Computed values

| formula | symmetry | case | method | remark | result | expt. |
|---|---|---|---|---|---|---|
| PbSiGe2 | P3m1 | - | r²SCAN+rVV10 | - | density of states within about 0.4 eV of the Fermi level 0.141 states/eV per atom | - |
| Hf2WTiO8 | No. 6 | - | PBEsol | - | density of states within about 0.4 eV of the Fermi level 0.354 states/eV per atom; spin polarisation near the Fermi level 25.83 %; largest spin moment on one atom 0.350 μB | - |
| Co2RhNiP2 | No. 189 | +2% strain along [0001], no Poisson relaxation | PBE | doubtful | density of states within about 0.4 eV of the Fermi level 0.806 states/eV per atom; spin polarisation near the Fermi level -51.63 % | - |
| WRe3Te8 | No. 44 | - | rev-vdW-DF2 | - | density of states within about 0.4 eV of the Fermi level 0.523 states/eV per atom | - |
| Ni (nickel) | No. 225 | FM | LDA | - | density of states within about 0.4 eV of the Fermi level 1.573 states/eV per atom; spin polarisation near the Fermi level -62.27 %; largest spin moment on one atom 0.632 μB | Ni (Fm-3m): ordered moment = 0.62 μB (for Ni, neutron scattering) |
| Fe | I4/mmm | -2.4% biaxial strain in the (110) plane | PBE | - | density of states within about 0.4 eV of the Fermi level 1.319 states/eV per atom; highest zone-centre vibration of the computed cell 276.1 cm⁻¹; largest spin moment on one atom 1.448 μB; energy relative to the unstrained cell 9.050 meV/atom; mean in-plane stress, positive in tension -6.020 GPa | unstrained Fe (γ (fcc)): ordered moment = 0.7 μB (for Fe, precipitates in fcc copper, 1.5-4.6 K, neutron diffraction) |
| PdCl2 (palladium(II) chloride) | No. 58 | lattice parameters set to CrCl2 values | LDA | - | density of states within about 0.4 eV of the Fermi level 0.470 states/eV per atom | - |
| Au2In6Bi | No. 164 | - | r2SCAN | - | density of states within about 0.4 eV of the Fermi level 0.360 states/eV per atom | - |
| NbSi3C4 | P3m1 | - | PW91 | - | density of states within about 0.4 eV of the Fermi level 0.174 states/eV per atom | - |
| VZrTi2Si8 | Amm2 | - | LDA | - | density of states within about 0.4 eV of the Fermi level 0.390 states/eV per atom | - |
| Ti5Ge3 | P63/mcm | -2% uniaxial strain along [1-100] | PBEsol | - | density of states within about 0.4 eV of the Fermi level 0.734 states/eV per atom; energy relative to the unstrained cell 4.372 meV/atom; uniaxial stress, positive in tension -4.501 GPa | - |
| Al4N3As | No. 156 | - | r²SCAN+D3(BJ) | doubtful: the cells may differ in a second way, such as a distortion that only some of them made, so their differences needn't come from the stated change | density of states within about 0.4 eV of the Fermi level 0.143 states/eV per atom | - |
| Ti3W3Al2C4 | No. 164 | -2.25% biaxial strain in (10-10), no Poisson relaxation | optB88-vdW | - | density of states within about 0.4 eV of the Fermi level 0.328 states/eV per atom | - |
| Co4NiSi10 | No. 12 | +1.6% strain along [001], no Poisson relaxation | PBE | - | density of states within about 0.4 eV of the Fermi level 0.298 states/eV per atom; energy relative to the unstrained cell 2.544 meV/atom; uniaxial stress, positive in tension 3.838 GPa | - |
| Cu3InAlO6 | No. 160 | - | PBEsol | - | density of states within about 0.4 eV of the Fermi level 0.628 states/eV per atom; spin polarisation near the Fermi level -39.84 %; largest spin moment on one atom 0.553 μB | - |
| Ni3S4 (trinickel tetrasulfide) | No. 227 | - | SCAN | - | density of states within about 0.4 eV of the Fermi level 0.572 states/eV per atom | - |
| Si2CGe | No. 156 | biaxially strained by +3% in the (0001) plane | RPBE | - | density of states within about 0.4 eV of the Fermi level 0.146 states/eV per atom | - |
| W2CrOsO12 | No. 44 | - | BLYP | - | density of states within about 0.4 eV of the Fermi level 0.316 states/eV per atom | - |
| HfSTe | P3m1 | - | rVV10 | - | density of states within about 0.4 eV of the Fermi level 0.231 states/eV per atom | - |
| TiRuO4 | P21/c | - | PBE | - | density of states within about 0.4 eV of the Fermi level 0.648 states/eV per atom; spin polarisation near the Fermi level -19.06 %; largest spin moment on one atom 0.369 μB | - |
| Hf2RuNi | P4/mmm | - | LDA | - | density of states within about 0.4 eV of the Fermi level 0.742 states/eV per atom | - |
| HfSnTe4 | No. 74 | - | r2SCAN | - | density of states within about 0.4 eV of the Fermi level 0.447 states/eV per atom | - |
| NbZrO4 | No. 7 | - | PBE | - | density of states within about 0.4 eV of the Fermi level 0.402 states/eV per atom | - |
| Si8CGe7 | No. 38 | -1% [100] uniaxial strain | PBE | - | density of states within about 0.4 eV of the Fermi level 0.060 states/eV per atom | - |
| Ta2WMoS8 | No. 8 | biaxially strained by +1.6% in the (001) plane | r²SCAN+D3(BJ) | - | density of states within about 0.4 eV of the Fermi level 0.369 states/eV per atom; energy relative to the unstrained cell 3.799 meV/atom; mean in-plane stress, positive in tension 1.970 GPa | - |
| Sc3B5N8 | No. 25 | lattice parameters set to Al3B5N8 values | LDA | - | density of states within about 0.4 eV of the Fermi level 0.112 states/eV per atom | - |
| Cu2OSe | No. 156 | - | r2SCAN | - | density of states within about 0.4 eV of the Fermi level 0.413 states/eV per atom | - |
| Pb3CdSn2Se6 | Cmmm | - | WC | doubtful | density of states within about 0.4 eV of the Fermi level 0.070 states/eV per atom | - |
| NbW3S8 | No. 25 | +3.6% biaxial strain in (010), no Poisson relaxation | GFN1-xTB (tight binding) | - | density of states within about 0.4 eV of the Fermi level 0.329 states/eV per atom; energy relative to the unstrained cell 27.69 meV/atom; mean in-plane stress, positive in tension 6.596 GPa | - |
| HfWTi2O8 | Cm | +4.5% uniaxial strain along [010], other dimensions held | PBE | - | density of states within about 0.4 eV of the Fermi level 0.344 states/eV per atom | - |
| Mo2RuCuAl8 | No. 25 | +2% biaxial strain in (001), no Poisson relaxation | r2SCAN | - | density of states within about 0.4 eV of the Fermi level 0.451 states/eV per atom; energy relative to the unstrained cell 13.94 meV/atom; mean in-plane stress, positive in tension 6.019 GPa | - |
| ZrSnS3Te | No. 156 | - | rSCAN | - | density of states within about 0.4 eV of the Fermi level 0.213 states/eV per atom | - |